Computed values

Compound, Space group, Case, Method, Result, expt.
Ge2HfSe2Te2, #12, -, rev-vdW-DF2, density of states within about 0.2 eV of the Fermi level 0.130 states/eV per atom, -
Pt7Pd, #225, "(001) biaxial strain, ε = +1.5%", LAK, density of states within about 0.2 eV of the Fermi level 1.834 states/eV per atom, -
Nb2MoO8, Cmm2, at 5 GPa, GLLB-SC, hole mass (harmonic mean over directions) 2.420 m_e, -
TiRu2MoN4, #164, external pressure of 9 GPa, PET-MAD-S 1.6 (machine-learned potential), volume 9.5 Å³ per atom, -
Fe5Ru4Si3, #44, in the Fe5Co4Si3 lattice, optPBE-vdW, calculated band gap 0.00 eV, -
beta-TaNO, -, external pressure of 15 GPa, hybrid DFT (HSE06), lattice constant a 4.873 Å; lattice constant b 4.973 Å; lattice constant c 5.082 Å; density 11.53 g/cm³; mean distance to the nearest neighbour 1.997 Å; shortest distance from Ta to its first shell of neighbours 1.985 Å, "TaNO (P21/c): a = 4.968, b = 5.037, c = 5.185 Å (powder, on the paper's own axes)"
C10H2CuF12O4, #2, -, DFT-LDA, largest spin moment on one atom 0.532 μB, -
OsGaO4, #14, "(100) biaxial strain, ε = +1%", DFT (r2SCAN), volume 10.6 Å³ per atom, -